[DFT-PBEsol] Zn₃PrBi₂ (P-3m1), on the lattice of Li3PrBi2: mean nearest-neighbour (NN) spacing = 2.894 Å, avg. 1NN shell distance (Zn site) = 3.143 Å
[DFT-HSE06] Sc3Ga2Al2N7 (R3m), on the lattice of Sc3In2Al2N7: mean nearest-neighbour (NN) spacing = 2.190 Å, mean bond length between the Ga site and its 6 nearest neighbours = 2.196 Å
[DFT-r2SCAN] La₄PSe₃ (I4/mmm), +2.25% biaxial strain in the (001) plane, other dimensions held: mean nearest-neighbour (NN) spacing = 3.014 Å, smallest first-neighbour distance of selenium = 3.049 Å, first-shell Se bond distance (max.) = 3.166 Å
[DFT-PBEsol] CsRbCd2Bi2 (P4mm), on the lattice of CsRbMg2Bi2: mean nearest-neighbour (NN) spacing = 3.261 Å, mean bond length between the Cd site and its 4 nearest neighbours = 3.032 Å
[DFT-HSE06] Rb₂NaCoH₆ (P-3m1), +1.2% shear strain between [0001] and [1-100]: mean nearest-neighbour (NN) spacing = 1.886 Å, smallest first-neighbour distance of rubidium = 2.817 Å, first-shell Rb bond distance (max.) = 3.012 Å
[DFT-r2SCAN] AlB2-type TiB₂, +3.6% uniaxial strain along [11-20], other dimensions held: mean nearest-neighbour (NN) spacing = 1.958 Å, smallest first-neighbour distance of titanium = 2.375 Å, first-shell Ti bond distance (max.) = 2.412 Å
[r2SCAN+D3(BJ)] 2H-TaS₂: mean nearest-neighbour (NN) spacing = 2.467 Å, unit-cell parameter a = 3.321 Å, shortest Ta nearest-neighbor distance = 2.467 Å; vs experiment: a = 3.317, c = 12.11 Å (powder XRD)
[HSE06+D3] MgAl2GeO6 (P-3m1), -2.4% biaxial strain in the (0001) plane, other dimensions held: mean nearest-neighbour (NN) spacing = 1.801 Å, smallest first-neighbour distance of aluminum = 1.680 Å, first-shell Al bond distance (max.) = 1.775 Å
[DFT-HSE06] RuIn₃ (P4₂/mnm), +3% biaxial strain in the (110) plane, other dimensions held: mean nearest-neighbour (NN) spacing = 2.713 Å, smallest first-neighbour distance of ruthenium = 2.655 Å, first-shell Ru bond distance (max.) = 3.197 Å
[DFT-r2SCAN] ScAu2O4 (I41/a), on the lattice of ScCu2O4: mean nearest-neighbour (NN) spacing = 2.022 Å, mean bond length between the Au site and its 4 nearest neighbours = 2.012 Å
[DFT-r2SCAN] TiNb₂Ru₄Al (R-3m), +2% biaxial strain in the (0001) plane, other dimensions held: mean nearest-neighbour (NN) spacing = 2.679 Å, smallest first-neighbour distance of aluminum = 2.695 Å, first-shell Al bond distance (max.) = 2.728 Å
[HSE06+D3] Au₂Bi₂O₂SSe (P4mm), on the lattice of Ag2Bi2O2SSe: mean nearest-neighbour (NN) spacing = 2.517 Å, mean bond length between the Au site and its 8 nearest neighbours = 2.764 Å